Computed values

CaIn2Se4 (space group P-42m) was studied in PBEsol, where its bulk modulus equals 26 GPa.

Within HSE06+D3(BJ), Zr2V2SSe7 (space group P3m1) is found to have a magnetic moment of 0.2 μB per atom.

VSe (space group P63/mmc) (+2% biaxial strain in the (0001) plane) was studied in r2SCAN (remark: not the ground state), where its strain normal to the (0001) plane equals -1.422 %.

HfTiRuCo (space group P4mm) was studied in TM, where its formation energy equals -0.5 eV per atom.

TaRhCo4 (space group F-43m) was studied in MACE-MPA-0 (machine-learned potential), where its formation energy equals -0.2 eV per atom.

Within HSE06, NbAu2 (space group P6/mmm) ((11-20) in-plane biaxial strain of -3%) (remark: doubtful) is found to have a mean Fermi velocity of 8.702 10⁵ m/s.

Experimentally, CsGaSe3 (P21/c) has an optical gap of 2.17 eV (at an unstated temperature, by diffuse reflectance, on a powder). Within BEEF-vdW, CsGaSe3 (space group Cc) is found to have a calculated smallest direct gap of 1.952 eV.

Within r2SCAN, ZnSc2HfO6 (space group P-6m2) is found to have a formation energy of -3.2 eV per atom.